compound	space group	case	functional	result	observed
Co4N	Pm-3m	at 12 GPa	DFT (PBEsol)	density of states within about 0.2 eV of the Fermi level 1.323 states/eV per atom; spin polarisation near the Fermi level -75.29 %; largest spin moment on one atom 1.875 μB	Co4N (Pm-3m): ordered moment = 1.43 μB (film, for Co, 300 K, XMCD)
BaNiPb2	Cmcm	+1% uniaxial strain along [100]	r2SCAN+SOC	density of states within about 0.2 eV of the Fermi level 0.637 states/eV per atom	-